Relaxed structures from a DFT study of interstitial Mn in WSe2 (P63/mmc)

They can include metastable forms and reference structures, such as a clean host or a free molecule. Learned potentials proposed many of the starting structures, and made any amorphous part.

A periodic cell (MnSe76W38, charge -1, atomic moments summing to 2 μB), relaxed in r2SCAN+rVV10:
115
Lattice="-11.5501 -8.5737 0 -13.2001 5.7158 0 -6.6001 0 -13.1509" pbc="T T T"
Mn -28.055 -0.948 -12.544
Se -16.646 -7.706 -11.541
Se -24.743 -4.782 -11.455
Se -21.453 -4.762 -11.459
Se -18.163 -4.752 -11.479
Se -14.848 -4.594 -11.536
Se -26.256 -1.989 -11.539
Se -23.082 -1.9 -11.453
Se -19.797 -1.901 -11.457
Se -16.51 -1.891 -11.454
Se -13.182 -1.889 -11.455
Se -9.895 -1.902 -11.457
Se -14.847 0.948 -11.457
Se -24.736 0.963 -11.475
Se -21.447 0.953 -11.458
Se -18.151 0.953 -11.458
Se -11.547 0.954 -11.459
Se -8.266 0.959 -11.453
Se -19.803 3.793 -11.455
Se -16.499 3.795 -11.475
W -14.846 -6.672 -9.863
W -18.17 -6.633 -9.793
W -26.412 -3.847 -9.79
W -23.101 -3.81 -9.795
W -19.8 -3.809 -9.797
W -16.538 -3.806 -9.791
W -13.161 -3.798 -9.79
W -21.443 -0.95 -9.789
W -14.845 -0.956 -9.795
W -8.244 -0.952 -9.795
W -24.729 -0.921 -9.79
W -18.151 -0.945 -9.789
W -11.543 -0.944 -9.788
W -23.097 1.907 -9.794
W -19.801 1.901 -9.789
W -16.498 1.905 -9.795
W -13.194 1.898 -9.789
W -9.907 1.908 -9.789
W -18.136 4.728 -9.789
Se -16.48 -7.609 -8.174
Se -14.848 -4.787 -8.175
Se -26.418 -1.897 -8.173
Se -21.451 -4.758 -8.13
Se -18.158 -4.756 -8.121
Se -11.541 -4.757 -8.121
Se -23.102 -1.903 -8.129
Se -19.798 -1.906 -8.126
Se -16.498 -1.908 -8.131
Se -13.193 -1.905 -8.126
Se -9.892 -1.904 -8.13
Se -14.849 0.948 -8.13
Se -21.45 0.954 -8.125
Se -18.146 0.955 -8.126
Se -11.548 0.955 -8.12
Se -8.246 0.957 -8.131
Se -19.795 3.811 -8.128
Se -16.499 3.8 -8.12
Se -13.202 3.809 -8.128
Se -11.57 -6.665 -4.967
Se -23.105 -3.832 -4.967
Se -19.791 -3.83 -4.965
Se -9.913 -3.795 -4.966
Se -21.449 -0.952 -4.952
Se -18.128 -0.95 -4.965
Se -19.784 1.921 -4.967
Se -18.145 -6.675 -4.938
Se -14.854 -6.669 -4.937
Se -16.496 -3.814 -4.937
Se -13.203 -3.81 -4.935
Se -14.842 -0.954 -4.936
Se -11.552 -0.949 -4.935
Se -8.249 -0.949 -4.936
Se -4.946 -0.947 -4.936
Se -16.495 1.906 -4.935
Se -13.203 1.9 -4.935
Se -9.9 1.902 -4.935
Se -14.853 4.762 -4.94
W -13.201 -7.619 -3.279
W -21.449 -4.753 -3.287
W -18.152 -4.769 -3.279
W -14.849 -4.768 -3.27
W -11.54 -4.769 -3.287
W -8.248 -4.718 -3.318
W -23.137 -1.93 -3.319
W -19.761 -1.928 -3.317
W -16.495 -1.902 -3.278
W -13.197 -1.905 -3.269
W -9.902 -1.907 -3.278
W -6.596 -1.908 -3.279
W -18.158 0.946 -3.287
W -14.85 0.947 -3.27
W -11.551 0.953 -3.269
W -8.247 0.954 -3.271
W -4.948 0.953 -3.269
W -16.499 3.812 -3.273
W -13.197 3.809 -3.28
Se -21.449 -0.954 -1.721
Se -14.846 -6.671 -1.605
Se -11.542 -6.674 -1.623
Se -23.099 -3.804 -1.623
Se -19.798 -3.803 -1.621
Se -16.502 -3.81 -1.612
Se -13.19 -3.817 -1.612
Se -9.892 -3.816 -1.622
Se -6.605 -3.816 -1.621
Se -18.154 -0.958 -1.622
Se -14.849 -0.956 -1.603
Se -11.545 -0.953 -1.605
Se -8.248 -0.955 -1.611
Se -4.95 -0.955 -1.607
Se -16.508 1.901 -1.613
Se -13.202 1.908 -1.607
Se -9.899 1.916 -1.612
Se -6.599 1.907 -1.605
Se -14.847 4.763 -1.61

A periodic cell (MnSe76W38, atomic moments summing to 2.9 μB), relaxed in r2SCAN+rVV10:
115
Lattice="-11.5501 -8.5737 0 -13.2001 5.7158 0 -6.6001 0 -13.1509" pbc="T T T"
Mn -28.068 -1.091 -12.586
Se -16.698 -7.739 -11.537
Se -24.736 -4.809 -11.475
Se -21.454 -4.783 -11.472
Se -18.17 -4.781 -11.492
Se -14.846 -4.678 -11.534
Se -26.218 -2.011 -11.536
Se -23.072 -1.925 -11.468
Se -19.799 -1.924 -11.474
Se -16.509 -1.922 -11.476
Se -13.182 -1.923 -11.475
Se -9.895 -1.925 -11.473
Se -24.727 0.935 -11.488
Se -21.445 0.928 -11.472
Se -18.152 0.928 -11.478
Se -14.846 0.923 -11.48
Se -11.549 0.929 -11.476
Se -8.282 0.933 -11.471
Se -19.814 3.764 -11.475
Se -16.5 3.772 -11.494
W -14.847 -6.689 -9.891
W -18.193 -6.663 -9.804
W -26.405 -3.869 -9.816
W -23.101 -3.831 -9.808
W -19.801 -3.83 -9.812
W -16.532 -3.842 -9.816
W -13.161 -3.838 -9.81
W -21.44 -0.974 -9.802
W -18.149 -0.971 -9.811
W -14.846 -0.982 -9.82
W -11.544 -0.97 -9.808
W -8.248 -0.973 -9.81
W -24.708 -0.945 -9.797
W -23.094 1.885 -9.809
W -19.8 1.877 -9.805
W -16.498 1.879 -9.818
W -13.196 1.873 -9.809
W -9.91 1.884 -9.803
W -18.147 4.701 -9.813
Se -16.479 -7.63 -8.201
Se -14.847 -4.81 -8.195
Se -26.418 -1.916 -8.198
Se -16.495 -1.936 -8.158
Se -13.196 -1.933 -8.153
Se -14.851 0.921 -8.153
Se -21.451 -4.781 -8.145
Se -18.155 -4.775 -8.138
Se -11.539 -4.774 -8.134
Se -23.091 -1.929 -8.137
Se -19.792 -1.927 -8.143
Se -9.896 -1.925 -8.146
Se -21.446 0.933 -8.14
Se -18.142 0.929 -8.147
Se -11.553 0.929 -8.139
Se -8.257 0.932 -8.138
Se -19.797 3.787 -8.144
Se -16.498 3.778 -8.146
Se -13.203 3.784 -8.147
Se -18.147 -6.666 -4.957
Se -14.855 -6.661 -4.957
Se -11.573 -6.657 -4.989
Se -23.108 -3.824 -4.984
Se -19.792 -3.823 -4.982
Se -16.496 -3.808 -4.958
Se -13.206 -3.8 -4.957
Se -9.918 -3.782 -4.989
Se -21.449 -0.941 -4.979
Se -18.127 -0.942 -4.987
Se -14.844 -0.946 -4.957
Se -11.556 -0.938 -4.957
Se -8.25 -0.938 -4.959
Se -4.945 -0.937 -4.959
Se -19.781 1.934 -4.991
Se -16.493 1.915 -4.958
Se -13.204 1.909 -4.955
Se -9.902 1.908 -4.956
Se -14.853 4.77 -4.96
W -13.202 -7.611 -3.3
W -18.149 -4.76 -3.298
W -14.849 -4.759 -3.291
W -11.545 -4.759 -3.311
W -21.45 -4.749 -3.308
W -8.248 -4.702 -3.348
W -23.137 -1.915 -3.344
W -19.762 -1.914 -3.341
W -16.496 -1.896 -3.3
W -13.199 -1.896 -3.291
W -9.904 -1.894 -3.302
W -6.595 -1.895 -3.303
W -18.154 0.958 -3.311
W -14.851 0.957 -3.29
W -11.553 0.962 -3.29
W -8.248 0.962 -3.292
W -4.949 0.961 -3.29
W -16.5 3.82 -3.295
W -13.201 3.817 -3.298
Se -21.448 -0.92 -1.772
Se -14.847 -6.663 -1.626
Se -11.544 -6.664 -1.648
Se -23.1 -3.794 -1.647
Se -19.799 -3.795 -1.646
Se -16.5 -3.802 -1.632
Se -13.191 -3.808 -1.634
Se -9.895 -3.802 -1.649
Se -6.603 -3.802 -1.649
Se -18.153 -0.946 -1.647
Se -14.851 -0.948 -1.626
Se -11.548 -0.944 -1.628
Se -8.249 -0.947 -1.634
Se -4.951 -0.947 -1.629
Se -16.508 1.91 -1.634
Se -13.203 1.915 -1.627
Se -9.9 1.922 -1.633
Se -6.599 1.914 -1.626
Se -14.85 4.772 -1.631

A periodic cell (MnSe36W18, charge +1, atomic moments summing to 3.7 μB), relaxed in r2SCAN+rVV10 with forces of up to 0.20 eV/Å left:
55
Lattice="9.9001 0 0 4.95 8.5737 0 0 0 13.1509" pbc="T T T"
Mn 3.252 1.878 0.518
Se 1.474 0.854 1.657
Se 5.076 0.912 1.688
Se 8.251 0.96 1.706
Se 6.621 3.824 1.697
Se 9.895 3.818 1.687
Se 3.326 3.941 1.688
Se 4.954 6.667 1.705
Se 8.253 6.663 1.686
Se 11.549 6.67 1.702
W 3.303 1.905 3.299
W 6.621 1.929 3.373
W 9.872 1.929 3.378
W 4.981 4.768 3.372
W 8.257 4.767 3.36
W 11.521 4.76 3.37
W 6.607 7.584 3.376
W 9.883 7.597 3.371
W 13.197 7.618 3.362
Se 1.675 0.967 4.987
Se 4.934 0.965 4.993
Se 8.251 0.951 5.037
Se 3.301 3.792 4.991
Se 6.619 3.822 5.039
Se 9.898 3.821 5.039
Se 4.95 6.67 5.035
Se 8.257 6.664 5.039
Se 11.547 6.667 5.025
Se 3.301 1.905 8.145
Se 6.615 1.909 8.127
Se 9.886 1.906 8.131
Se 4.963 4.772 8.127
Se 11.535 4.772 8.127
Se 6.595 7.607 8.131
Se 9.902 7.602 8.127
Se 8.25 4.763 8.158
Se 13.197 7.618 8.154
W 1.615 0.933 9.776
W 5 0.928 9.771
W 8.252 0.961 9.807
W 6.596 3.808 9.806
W 9.912 3.807 9.806
W 3.303 3.867 9.772
W 4.959 6.667 9.807
W 8.254 6.683 9.806
W 11.544 6.665 9.806
Se 3.311 1.911 11.314
Se 6.598 1.899 11.467
Se 9.899 1.898 11.468
Se 4.947 4.763 11.467
Se 8.249 4.761 11.465
Se 11.549 4.763 11.469
Se 6.595 7.621 11.467
Se 9.902 7.618 11.469
Se 13.196 7.617 11.467

A periodic cell (MnSe36W18, charge +1, atomic moments summing to 3.8 μB), relaxed in r2SCAN+rVV10 with forces of up to 0.27 eV/Å left:
55
Lattice="9.9001 0 0 4.95 8.5737 0 0 0 13.1509" pbc="T T T"
Se 1.657 0.928 1.628
Se 4.96 0.929 1.631
Se 8.257 0.928 1.622
Se 3.312 3.786 1.631
Se 6.611 3.789 1.627
Se 4.955 6.647 1.632
Se 9.929 3.774 1.676
Se 11.563 6.632 1.656
Se 8.237 6.67 1.661
W 9.899 1.847 3.301
W 3.302 1.879 3.294
W 6.612 1.879 3.29
W 4.956 4.733 3.295
W 8.235 4.736 3.311
W 11.59 4.729 3.332
W 6.584 7.605 3.304
W 9.907 7.6 3.31
W 13.212 7.606 3.298
Se 1.659 0.928 4.968
Se 4.961 0.933 4.954
Se 8.256 0.927 4.965
Se 3.328 3.775 4.974
Se 6.606 3.783 4.962
Se 9.908 3.777 4.959
Se 4.954 6.647 4.961
Se 8.25 6.652 4.961
Se 11.567 6.652 4.968
Se 3.273 1.906 8.108
Se 6.574 1.905 8.104
Se 9.872 1.921 8.123
Se 4.923 4.777 8.105
Se 8.217 4.769 8.123
Se 11.529 4.766 8.126
Se 6.561 7.646 8.112
Se 9.878 7.637 8.118
Se 13.177 7.639 8.124
W 1.625 0.973 9.784
W 4.932 0.986 9.778
W 8.223 0.977 9.789
W 3.304 3.804 9.767
W 6.552 3.796 9.761
W 9.881 3.816 9.782
W 4.929 6.685 9.784
W 8.206 6.704 9.757
W 11.542 6.691 9.775
Se 3.276 1.912 11.45
Se 4.927 4.765 11.438
Se 8.177 4.78 11.413
Se 11.578 4.764 11.425
Se 6.567 7.641 11.448
Se 9.863 7.651 11.422
Se 6.571 1.917 11.454
Se 9.873 1.918 11.46
Se 13.176 7.638 11.45
Mn 9.826 5.546 13.068

A periodic cell (MnSe36W18, charge +2, atomic moments summing to 4.7 μB), relaxed in r2SCAN+rVV10:
55
Lattice="9.9001 0 0 4.95 8.5737 0 0 0 13.1509" pbc="T T T"
Se 4.973 0.942 1.607
Se 1.696 0.952 1.639
Se 8.25 0.957 1.636
Se 3.325 3.797 1.608
Se 6.623 3.798 1.602
Se 9.924 3.804 1.609
Se 4.977 6.629 1.636
Se 8.28 6.653 1.609
Se 11.57 6.654 1.609
W 3.337 1.903 3.278
W 6.597 1.903 3.278
W 9.917 1.905 3.285
W 4.968 4.725 3.278
W 8.264 4.746 3.27
W 11.571 4.747 3.271
W 6.63 7.599 3.285
W 9.919 7.611 3.271
W 13.206 7.601 3.283
Se 1.68 0.943 4.933
Se 4.974 0.941 4.943
Se 8.266 0.944 4.934
Se 3.325 3.797 4.942
Se 6.623 3.797 4.943
Se 9.924 3.803 4.936
Se 4.974 6.647 4.933
Se 8.279 6.652 4.936
Se 11.571 6.654 4.936
Se 3.339 1.891 8.091
Se 6.63 1.893 8.089
Se 9.935 1.898 8.094
Se 4.986 4.742 8.091
Se 8.285 4.749 8.085
Se 11.582 4.748 8.084
Se 6.641 7.6 8.094
Se 9.932 7.602 8.085
Se 13.228 7.601 8.096
W 1.702 0.942 9.743
W 8.277 0.947 9.741
W 9.941 3.821 9.75
W 4.994 6.639 9.743
W 11.569 6.64 9.749
W 4.991 0.933 9.756
W 3.336 3.798 9.756
W 6.646 3.797 9.757
W 8.308 6.643 9.751
Se 3.339 1.89 11.417
Se 6.629 1.891 11.419
Se 9.935 1.915 11.389
Se 4.985 4.739 11.418
Se 8.285 4.747 11.426
Se 11.584 4.747 11.42
Se 6.656 7.592 11.397
Se 9.934 7.603 11.421
Se 13.212 7.591 11.385
Mn 4.961 8.561 13.088

A periodic cell (MnSe36W18, charge +2, net moment 5 μB), relaxed in HSE06:
55
Lattice="9.9001 0 0 4.95 8.5737 0 0 0 13.1509" pbc="T T T"
Se 1.642 0.912 1.523
Se 4.947 0.905 1.524
Se 8.251 0.911 1.523
Se 3.288 3.777 1.526
Se 6.605 3.777 1.527
Se 9.898 3.774 1.516
Se 4.947 6.636 1.522
Se 8.249 6.631 1.517
Se 11.546 6.631 1.516
W 3.281 1.854 3.164
W 6.602 1.852 3.164
W 9.891 1.866 3.177
W 4.94 4.735 3.163
W 8.263 4.732 3.171
W 11.521 4.732 3.171
W 6.595 7.575 3.178
W 9.892 7.556 3.172
W 13.189 7.575 3.178
Se 1.643 0.912 4.826
Se 4.948 0.887 4.801
Se 8.252 0.911 4.827
Se 3.273 3.786 4.796
Se 6.622 3.786 4.792
Se 9.898 3.774 4.829
Se 4.947 6.635 4.828
Se 8.249 6.63 4.829
Se 11.548 6.63 4.833
Mn 4.954 2.837 6.513
Se 3.277 1.865 8.233
Se 6.622 1.862 8.231
Se 9.899 1.877 8.199
Se 8.253 4.739 8.2
Se 11.544 4.739 8.2
Se 4.947 4.766 8.23
Se 6.597 7.596 8.198
Se 9.899 7.589 8.2
Se 13.199 7.595 8.194
W 9.905 3.786 9.85
W 8.251 6.649 9.85
W 11.559 6.649 9.85
W 1.635 0.919 9.856
W 4.956 0.916 9.865
W 8.275 0.919 9.856
W 3.293 3.797 9.864
W 6.616 3.796 9.863
W 4.954 6.671 9.856
Se 3.292 1.874 11.501
Se 6.608 1.874 11.502
Se 9.899 1.877 11.511
Se 4.95 4.746 11.502
Se 8.253 4.739 11.504
Se 11.545 4.739 11.505
Se 6.598 7.594 11.511
Se 9.9 7.587 11.505
Se 13.2 7.594 11.512

A periodic cell (MnSe36W18, charge +1, net moment 4 μB), relaxed in HSE06:
55
Lattice="9.9001 0 0 4.95 8.5737 0 0 0 13.1509" pbc="T T T"
Se 1.657 0.975 1.713
Se 4.953 0.96 1.669
Se 8.245 0.981 1.708
Se 3.307 3.808 1.679
Se 6.597 3.811 1.677
Se 9.9 3.822 1.675
Se 4.956 6.641 1.706
Se 8.256 6.67 1.677
Se 11.546 6.672 1.678
W 3.323 1.909 3.341
W 6.573 1.912 3.342
W 4.947 4.748 3.34
W 8.247 4.759 3.329
W 11.547 4.756 3.327
W 6.605 7.613 3.342
W 9.894 7.635 3.328
W 13.188 7.613 3.34
W 9.894 1.939 3.356
Se 1.657 0.961 4.987
Se 4.954 0.955 4.998
Se 8.247 0.959 4.987
Se 3.306 3.813 4.99
Se 6.6 3.815 4.991
Se 9.903 3.834 4.992
Se 4.952 6.668 4.986
Se 8.26 6.67 4.983
Se 11.547 6.671 4.98
Se 9.896 7.618 8.146
Se 3.303 1.903 8.164
Se 6.59 1.904 8.161
Se 9.897 1.906 8.158
Se 4.947 4.74 8.152
Se 8.25 4.759 8.153
Se 11.544 4.761 8.155
Se 6.603 7.615 8.157
Se 13.192 7.613 8.158
W 4.955 0.939 9.817
W 1.662 0.961 9.804
W 8.245 0.961 9.802
W 3.302 3.817 9.817
W 6.603 3.815 9.815
W 9.903 3.825 9.805
W 4.955 6.635 9.788
W 8.277 6.662 9.803
W 11.526 6.665 9.803
Se 9.894 1.932 11.438
Se 6.604 7.593 11.436
Se 13.193 7.598 11.431
Se 3.304 1.902 11.466
Se 6.594 1.904 11.467
Se 4.95 4.752 11.47
Se 8.253 4.763 11.467
Se 11.542 4.765 11.465
Se 9.896 7.614 11.475
Mn 4.948 8.572 13.148

A periodic cell (MnSe36W18, net moment 3 μB), relaxed in HSE06:
55
Lattice="9.9001 0 0 4.95 8.5737 0 0 0 13.1509" pbc="T T T"
Mn 3.272 1.767 0.537
Se 1.451 0.826 1.674
Se 5.126 0.855 1.671
Se 8.243 0.933 1.726
Se 6.62 3.787 1.701
Se 9.892 3.786 1.696
Se 3.316 3.896 1.673
Se 4.947 6.622 1.718
Se 8.25 6.63 1.693
Se 11.551 6.627 1.716
W 3.297 1.857 3.281
W 6.632 1.916 3.392
W 9.855 1.908 3.385
W 4.993 4.723 3.377
W 8.254 4.736 3.36
W 11.519 4.719 3.366
W 6.6 7.543 3.37
W 9.885 7.561 3.362
W 13.193 7.583 3.364
Se 1.673 0.935 4.971
Se 4.931 0.937 4.976
Se 8.25 0.916 5.038
Se 3.304 3.744 4.97
Se 6.624 3.801 5.041
Se 9.896 3.797 5.034
Se 4.95 6.632 5.02
Se 8.256 6.636 5.025
Se 11.544 6.629 5.009
Se 6.614 1.911 8.144
Se 9.884 1.908 8.145
Se 4.965 4.773 8.146
Se 11.534 4.773 8.146
Se 6.594 7.605 8.145
Se 9.903 7.604 8.146
Se 3.301 1.909 8.161
Se 8.253 4.765 8.179
Se 13.197 7.619 8.173
W 1.614 0.935 9.778
W 4.996 0.934 9.781
W 8.252 0.966 9.814
W 6.598 3.807 9.815
W 9.916 3.804 9.815
W 3.305 3.868 9.785
W 4.963 6.668 9.815
W 8.252 6.689 9.814
W 11.543 6.667 9.814
Se 3.302 1.919 11.325
Se 6.593 1.9 11.468
Se 9.906 1.897 11.468
Se 4.949 4.763 11.467
Se 8.252 4.764 11.461
Se 11.551 4.764 11.469
Se 6.596 7.63 11.467
Se 9.902 7.624 11.468
Se 13.197 7.619 11.463

A periodic cell (MnSe36W18, charge -1, net moment 2 μB), relaxed in HSE06 with forces of up to 0.12 eV/Å left:
55
Lattice="9.9001 0 0 4.95 8.5737 0 0 0 13.1509" pbc="T T T"
Mn 3.281 1.906 0.545
Se 5.097 0.878 1.648
Se 3.311 3.988 1.642
Se 1.49 0.862 1.654
Se 8.247 0.963 1.715
Se 6.611 3.817 1.687
Se 9.89 3.816 1.68
Se 4.956 6.663 1.712
Se 8.249 6.658 1.685
Se 11.546 6.668 1.698
W 3.309 1.91 3.291
W 8.249 4.758 3.35
W 6.617 1.943 3.368
W 9.869 1.941 3.368
W 4.99 4.761 3.367
W 11.511 4.769 3.355
W 6.612 7.575 3.37
W 9.885 7.582 3.36
W 13.189 7.611 3.351
Se 1.677 0.969 4.964
Se 4.931 0.96 4.971
Se 8.25 0.953 5.013
Se 3.297 3.792 4.971
Se 6.619 3.821 5.029
Se 9.893 3.82 5.021
Se 4.952 6.668 5.013
Se 8.254 6.656 5.021
Se 11.543 6.664 5.008
Se 6.613 1.911 8.144
Se 9.883 1.906 8.141
Se 4.968 4.769 8.145
Se 11.533 4.772 8.145
Se 6.591 7.606 8.144
Se 9.905 7.599 8.142
Se 3.302 1.905 8.168
Se 8.255 4.765 8.185
Se 13.197 7.619 8.175
W 1.605 0.929 9.782
W 5.002 0.918 9.784
W 8.252 0.968 9.817
W 6.595 3.804 9.816
W 9.921 3.795 9.818
W 3.302 3.872 9.785
W 4.963 6.662 9.815
W 8.252 6.698 9.817
W 11.538 6.662 9.814
Se 3.302 1.905 11.344
Se 6.59 1.9 11.475
Se 9.907 1.893 11.478
Se 4.947 4.758 11.473
Se 8.254 4.766 11.461
Se 11.554 4.762 11.475
Se 6.592 7.632 11.475
Se 9.904 7.623 11.477
Se 13.198 7.618 11.466

A periodic cell (MnSe36W18, charge -2, net moment 1 μB), relaxed in HSE06 with forces of up to 0.16 eV/Å left:
55
Lattice="9.9001 0 0 4.95 8.5737 0 0 0 13.1509" pbc="T T T"
Mn 3.28 1.895 0.524
Se 5.109 0.869 1.635
Se 3.307 3.995 1.638
Se 1.492 0.868 1.687
Se 8.239 0.963 1.73
Se 6.605 3.821 1.677
Se 9.882 3.812 1.69
Se 4.959 6.658 1.716
Se 8.247 6.655 1.694
Se 11.555 6.671 1.696
W 3.347 1.924 3.296
W 9.855 1.944 3.379
W 6.603 1.962 3.375
W 4.998 4.76 3.376
W 8.24 4.754 3.356
W 11.499 4.778 3.359
W 6.607 7.566 3.379
W 9.894 7.568 3.364
W 13.192 7.6 3.359
Se 4.939 0.947 4.98
Se 1.693 0.979 4.955
Se 8.238 0.953 5.019
Se 3.291 3.8 4.974
Se 6.617 3.825 5.048
Se 9.887 3.821 5.028
Se 4.953 6.663 5.028
Se 8.255 6.653 5.026
Se 11.545 6.664 5.017
Se 6.637 1.902 8.139
Se 9.896 1.907 8.15
Se 11.489 4.791 8.099
Se 6.59 7.605 8.136
Se 9.899 7.593 8.132
Se 3.327 1.925 8.19
Se 4.964 4.745 8.173
Se 8.251 4.775 8.164
Se 13.194 7.608 8.168
W 1.623 0.919 9.779
W 5.049 0.891 9.782
W 8.262 0.952 9.811
W 6.653 3.784 9.813
W 9.91 3.829 9.813
W 3.197 3.935 9.781
W 11.521 6.644 9.809
W 4.961 6.67 9.809
W 8.246 6.692 9.81
Se 3.335 1.928 11.307
Se 4.944 4.737 11.433
Se 6.619 1.89 11.471
Se 9.917 1.897 11.458
Se 8.251 4.777 11.469
Se 11.507 4.78 11.511
Se 6.591 7.627 11.471
Se 9.898 7.613 11.477
Se 13.194 7.606 11.459

A periodic cell (MnSe36W18, charge +3), relaxed in HSE06 with forces of up to 0.14 eV/Å left:
55
Lattice="9.9001 0 0 4.95 8.5737 0 0 0 13.1509" pbc="T T T"
Mn 3.302 1.913 0.514
Se 6.616 3.82 1.642
Se 9.893 3.82 1.644
Se 8.254 6.66 1.644
Se 1.602 0.925 1.679
Se 5.003 0.922 1.685
Se 8.251 0.962 1.659
Se 3.299 3.878 1.686
Se 4.96 6.666 1.657
Se 11.547 6.669 1.653
W 3.294 1.901 3.325
W 6.602 1.93 3.304
W 9.888 1.927 3.305
W 4.977 4.751 3.304
W 8.245 4.76 3.298
W 11.514 4.759 3.309
W 6.615 7.598 3.306
W 9.88 7.593 3.31
W 13.193 7.614 3.295
Se 1.646 0.951 4.961
Se 4.954 0.952 4.961
Se 8.249 0.952 4.953
Se 3.301 3.819 4.958
Se 6.61 3.817 4.972
Se 9.894 3.815 4.974
Se 4.95 6.668 4.954
Se 8.25 6.664 4.975
Se 11.55 6.67 4.96
Se 3.3 1.904 8.206
Se 6.613 1.907 8.19
Se 9.885 1.906 8.19
Se 4.96 4.77 8.19
Se 8.25 4.763 8.214
Se 11.538 4.771 8.188
Se 6.594 7.605 8.19
Se 9.904 7.602 8.187
Se 13.197 7.616 8.204
W 1.615 0.934 9.827
W 4.997 0.929 9.826
W 3.303 3.863 9.827
W 8.254 0.958 9.854
W 6.598 3.811 9.858
W 9.914 3.809 9.856
W 4.955 6.669 9.854
W 8.255 6.684 9.856
W 11.554 6.67 9.856
Se 3.301 1.904 11.359
Se 6.601 1.898 11.499
Se 9.892 1.897 11.498
Se 4.946 4.766 11.501
Se 8.25 4.763 11.496
Se 11.547 4.766 11.506
Se 6.59 7.617 11.498
Se 9.902 7.615 11.504
Se 13.197 7.618 11.503

A periodic cell (MnSe36W18, charge +3, net moment 4 μB), relaxed in HSE06:
55
Lattice="9.9001 0 0 4.95 8.5737 0 0 0 13.1509" pbc="T T T"
Mn 3.302 1.908 0.418
Se 6.611 3.817 1.748
Se 9.894 3.817 1.744
Se 8.252 6.66 1.744
Se 11.549 6.668 1.749
Se 1.542 0.889 1.784
Se 5.063 0.888 1.781
Se 8.251 0.958 1.759
Se 3.301 3.942 1.78
Se 4.955 6.666 1.757
W 3.295 1.901 3.381
W 6.619 1.925 3.419
W 9.871 1.925 3.419
W 4.978 4.768 3.419
W 8.25 4.763 3.4
W 11.515 4.772 3.416
W 6.603 7.585 3.419
W 9.891 7.585 3.417
W 13.192 7.614 3.408
Se 1.658 0.96 5.033
Se 4.943 0.958 5.032
Se 3.299 3.805 5.031
Se 8.249 0.953 5.063
Se 6.616 3.822 5.068
Se 9.891 3.821 5.069
Se 4.948 6.67 5.063
Se 8.252 6.659 5.069
Se 11.551 6.671 5.065
Se 3.3 1.904 8.111
Se 6.624 1.911 8.098
Se 9.874 1.907 8.099
Se 4.969 4.778 8.098
Se 8.25 4.762 8.137
Se 11.528 4.777 8.096
Se 6.59 7.594 8.099
Se 9.904 7.593 8.096
Se 13.196 7.617 8.133
W 1.601 0.924 9.712
W 5.011 0.921 9.713
W 3.304 3.882 9.713
W 8.254 0.963 9.765
W 6.597 3.808 9.762
W 9.916 3.806 9.76
W 4.96 6.667 9.765
W 8.254 6.687 9.76
W 11.543 6.665 9.764
Se 3.302 1.906 11.199
Se 6.596 1.898 11.41
Se 9.903 1.896 11.409
Se 4.944 4.762 11.41
Se 8.251 4.763 11.406
Se 11.552 4.762 11.413
Se 6.595 7.626 11.409
Se 9.901 7.622 11.412
Se 13.195 7.617 11.414

A periodic cell (MnSe36W18, charge -3), relaxed in HSE06:
55
Lattice="9.9001 0 0 4.95 8.5737 0 0 0 13.1509" pbc="T T T"
Mn 3.286 1.901 0.594
Se 1.561 0.906 1.548
Se 5.025 0.927 1.558
Se 6.604 3.812 1.646
Se 9.906 3.808 1.649
Se 3.314 3.888 1.558
Se 8.247 0.976 1.688
Se 4.966 6.657 1.684
Se 8.251 6.675 1.651
Se 11.543 6.663 1.68
W 3.293 1.904 3.267
W 6.589 1.944 3.331
W 9.899 1.933 3.333
W 4.976 4.736 3.329
W 11.531 4.742 3.325
W 8.249 4.761 3.31
W 6.62 7.606 3.332
W 9.873 7.609 3.326
W 13.195 7.613 3.307
Se 4.922 0.967 4.947
Se 3.3 3.782 4.95
Se 8.245 0.949 4.963
Se 1.677 0.97 4.95
Se 6.617 3.821 4.986
Se 9.893 3.816 4.978
Se 4.948 6.668 4.963
Se 8.251 6.662 4.975
Se 11.551 6.669 4.959
Se 3.3 1.905 8.205
Se 6.606 1.913 8.181
Se 9.889 1.905 8.176
Se 4.964 4.76 8.185
Se 8.258 4.766 8.218
Se 11.54 4.765 8.184
Se 6.592 7.61 8.176
Se 9.903 7.609 8.181
Se 13.198 7.62 8.204
W 1.628 0.939 9.825
W 4.973 0.936 9.827
W 8.251 0.97 9.846
W 3.3 3.839 9.832
W 6.599 3.804 9.849
W 4.966 6.663 9.845
W 8.248 6.704 9.848
W 11.539 6.662 9.84
W 9.925 3.79 9.851
Se 3.292 1.903 11.54
Se 6.58 1.9 11.506
Se 9.917 1.888 11.512
Se 4.942 4.751 11.503
Se 8.258 4.769 11.489
Se 11.562 4.756 11.506
Se 6.595 7.641 11.51
Se 9.901 7.635 11.505
Se 13.197 7.619 11.49

A periodic cell (MnSe36W18, charge -3), relaxed in HSE06 with forces of up to 0.17 eV/Å left:
55
Lattice="9.9001 0 0 4.95 8.5737 0 0 0 13.1509" pbc="T T T"
Mn 3.231 1.882 0.527
Se 3.306 3.984 1.639
Se 1.474 0.849 1.737
Se 5.079 0.878 1.658
Se 8.242 0.964 1.718
Se 6.616 3.821 1.689
Se 9.893 3.846 1.653
Se 8.284 6.643 1.651
Se 4.955 6.66 1.721
Se 11.559 6.671 1.689
W 3.325 1.927 3.298
W 6.612 1.938 3.369
W 9.814 2.033 3.373
W 4.984 4.758 3.37
W 8.281 4.782 3.353
W 11.5 4.781 3.357
W 6.682 7.477 3.376
W 9.894 7.556 3.362
W 13.171 7.611 3.353
Se 1.648 0.948 4.92
Se 4.927 0.951 4.971
Se 8.238 0.952 5.016
Se 3.289 3.796 4.976
Se 6.623 3.823 5.028
Se 4.943 6.666 5.011
Se 11.554 6.668 5.019
Se 9.891 3.853 5.056
Se 8.29 6.639 5.062
Se 6.642 1.892 8.133
Se 11.478 4.801 8.089
Se 6.588 7.602 8.131
Se 9.901 7.592 8.124
Se 3.333 1.941 8.195
Se 9.9 1.911 8.15
Se 4.97 4.732 8.178
Se 8.248 4.774 8.166
Se 13.195 7.602 8.177
W 1.634 0.916 9.773
W 5.057 0.882 9.784
W 8.26 0.958 9.812
W 6.662 3.764 9.817
W 9.914 3.837 9.814
W 3.174 3.959 9.787
W 11.507 6.64 9.809
W 4.97 6.659 9.813
W 8.247 6.699 9.81
Se 3.342 1.945 11.314
Se 4.952 4.727 11.438
Se 6.62 1.881 11.482
Se 9.929 1.897 11.458
Se 8.248 4.78 11.472
Se 11.494 4.792 11.527
Se 6.592 7.634 11.474
Se 9.899 7.614 11.487
Se 13.195 7.601 11.454
